Simulation summary

Calculations on tetragonal Ti-Pt-Ru compound TiPtRu2 (space group P4/mmm) with r²SCAN yield a DOS within ~0.2 eV of E_F of 0.986 states/eV per atom, an average v_F of 4.248 10⁵ m/s, a Drude ħω_p (rms average over x, y and z) of 6.478 eV, an unscreened plasma energy in the basal plane of 6.680 eV, a bare c-axis plasma frequency ω_p,c of 6.054 eV and a product of resistivity and electron mean free path, averaged over directions of 6.066 10⁻¹⁶ Ω m². Calculations on hexagonal Zn3Si (zinc silicide) (space group P63/mmc) (using the Cu3Si cell parameters) with DFT-LDA yield a DOS within ~0.2 eV of E_F of 0.303 states/eV per atom. Experimentally, Co4N (Pm-3m) has an ordered moment of 1.48 μB (film, for Co, 300 K, XMCD). With rSCAN, we obtain for γ′-tetracobalt nitride a DOS within ~0.2 eV of E_F of 1.011 states/eV per atom, a spin polarisation of the electronic states near the Fermi level of -80.57 % and a largest single-site spin moment (m_max) of 2.075 Bohr magnetons. With rVV10, we obtain for trigonal PtS3SeV (space group P3m1) a DOS within ~0.2 eV of E_F of 0.328 states/eV per atom, a spin polarisation of the electronic states near the Fermi level of 81.02 %, a G_VRH of 24.68 GPa, a Hill-averaged Young's modulus of 62.59 GPa, a c11 of 134.4 GPa and a c12 of 48.56 GPa. Calculations on orthorhombic Sc2TiS4 (scandium titanium sulfide) (space group Cmmm) with r²SCAN-L (remark: doubtful: a missing or small moment may come from starting with too little spin, or none) yield a DOS within ~0.2 eV of E_F of 0.704 states/eV per atom. Calculations on rhombohedral CuGeSbTe (space group R3m) (sheared by +2.4% between the [0001] and [11-20] axes) with TASK yield a DOS within ~0.2 eV of E_F of 0.132 states/eV per atom. Calculations on tetragonal Mg-Ti-Rh compound Mg3TiRh4 (space group P4/mmm) with MS1 yield a DOS within ~0.2 eV of E_F of 0.365 states/eV per atom. With GGA-PBEsol, we obtain for Zr3PdZn2 (space group P4mm) a DOS within ~0.2 eV of E_F of 0.704 states/eV per atom, a G_VRH of 44.77 GPa, a Hill-averaged Young's modulus of 119.8 GPa, a c11 of 157.1 GPa, a c12 of 99.81 GPa and a c13 of 111.5 GPa. With r²SCAN, we obtain for tetragonal Zr-Cd-Ga compound Zr4CdGa (space group I422) a DOS within ~0.2 eV of E_F of 1.049 states/eV per atom. Calculations on cubic Mn-Ga compound MnGa (space group P213) with HSE yield a DOS within ~0.2 eV of E_F of 0.499 states/eV per atom, a spin polarisation of the electronic states near the Fermi level of -64.30 % and a largest single-site spin moment (m_max) of 4.189 Bohr magnetons. With GGA-PBEsol, we obtain for tetragonal Zr-Ag-Ga compound ZrAgGa2 (space group P4/mmm) (under 1.5 GPa) a DOS within ~0.2 eV of E_F of 0.351 states/eV per atom and an average v_F of 6.333 10⁵ m/s. Calculations on HfTiAg2 (space group P4mm) with HSE yield a DOS within ~0.2 eV of E_F of 0.461 states/eV per atom and an average v_F of 4.915 10⁵ m/s. Calculations on tetragonal Cd-Zn-Al compound Cd4Zn2Al (space group I4/mmm) (using the Au4Zn2Al cell parameters) with r²SCAN yield a DOS within ~0.2 eV of E_F of 0.299 states/eV per atom. Calculations on HfTiCu (space group I4mm) with TM yield a DOS within ~0.2 eV of E_F of 0.568 states/eV per atom and an average v_F of 3.188 10⁵ m/s. With BEEF-vdW, we obtain for cubic Sc-Cu compound ScCu3 (space group Fm-3m) (using the ScZn3 cell parameters) a DOS within ~0.2 eV of E_F of 0.724 states/eV per atom and an average v_F of 4.749 10⁵ m/s. Calculations on A15 AuTa3 (space group Pm-3n) (-0.5% strain applied along the [001] axis) with HSE12s yield a DOS within ~0.2 eV of E_F of 1.133 states/eV per atom, an energy relative to the unstrained structure of 0.511 meV atom⁻¹ and an applied uniaxial stress (σ > 0 for tension) of -1.896 GPa. Calculations on tetragonal PdNiGe (palladium nickel germanide) (space group P4/nmm) (+0.75% (110) biaxial strain) with MGGAC yield a DOS within ~0.2 eV of E_F of 0.168 states/eV per atom. With TM, we obtain for tetragonal Ta-Rh-Pt compound Ta3RhPt2 (space group P4/mmm) a DOS within ~0.2 eV of E_F of 0.629 states/eV per atom. Calculations on tetragonal Mn-In-Ga compound Mn2InGa (space group P4/mmm) with HSE yield a DOS within ~0.2 eV of E_F of 0.335 states/eV per atom, a spin polarisation of the electronic states near the Fermi level of -8.21 % and a largest single-site spin moment (m_max) of 4.375 Bohr magnetons. With HSE12, we obtain for Ta4GaSiN2 (space group P-6m2) (on the lattice of V4GaSiN2) a DOS within ~0.2 eV of E_F of 0.337 states/eV per atom. Calculations on orthorhombic Ti-Pt compound TiPt5 (space group Cmmm) with GGA-PBEsol yield a DOS within ~0.2 eV of E_F of 0.811 states/eV per atom. Calculations on hexagonal Mn3SnGe2 (manganese tin germanide) (space group P6/mmm) with optB86b-vdW yield a DOS within ~0.2 eV of E_F of 0.493 states/eV per atom, a spin polarisation of the electronic states near the Fermi level of -18.80 % and a largest single-site spin moment (m_max) of 2.000 Bohr magnetons. Calculations on tetragonal W-Ni-Au compound WNi2Au (space group P4/mmm) with r²SCAN-L yield a DOS within ~0.2 eV of E_F of 0.606 states/eV per atom and an average v_F of 4.272 10⁵ m/s. Calculations on tetragonal LaY2TiO (lanthanum yttrium titanium oxide) (space group P4/mmm) with HSE yield a DOS within ~0.2 eV of E_F of 1.051 states/eV per atom. With DFT-LDA, we obtain for monoclinic Nb-Ta compound Nb2Ta (space group C2/m) (+1% strain applied along the [100] axis) a DOS within ~0.2 eV of E_F of 1.384 states/eV per atom, an average v_F of 4.821 10⁵ m/s, an energy relative to the unstrained structure of 0.421 meV atom⁻¹ and an applied uniaxial stress (σ > 0 for tension) of 1.000 GPa. Calculations on cubic Hf-Cu-Ga compound HfCu4Ga (space group F-43m) with PBEsol+SOC yield a DOS within ~0.2 eV of E_F of 0.580 states/eV per atom. Calculations on tetragonal Ti2As (titanium arsenide) (space group P4/nmm) (using the Sc2As cell parameters) with r²SCAN yield a DOS within ~0.2 eV of E_F of 1.157 states/eV per atom. With HSE03, we obtain for rhombohedral As2Ga5N2P (space group R3m) a DOS within ~0.2 eV of E_F of 0.049 states/eV per atom. With rev-vdW-DF2, we obtain for Ni6HfAl (space group P-6m2) a DOS within ~0.2 eV of E_F of 0.820 states/eV per atom. Calculations on YAgZnAl2 (space group I4mm) with SCAN yield a DOS within ~0.2 eV of E_F of 0.372 states/eV per atom. Calculations on cubic Ta-W-Rh compound Ta2WRh (space group Fm-3m) with HSE yield a DOS within ~0.2 eV of E_F of 0.758 states/eV per atom, an average v_F of 4.105 10⁵ m/s, a G_VRH of 109.5 GPa, a Hill-averaged Young's modulus of 288.1 GPa, a c11 of 416.9 GPa and a c12 of 183.7 GPa. Calculations on tetragonal La-Ru-Zn compound La3RuZn2 (space group P4/mmm) (-2.4% (001) biaxial strain) with DFT-LDA yield a DOS within ~0.2 eV of E_F of 1.029 states/eV per atom.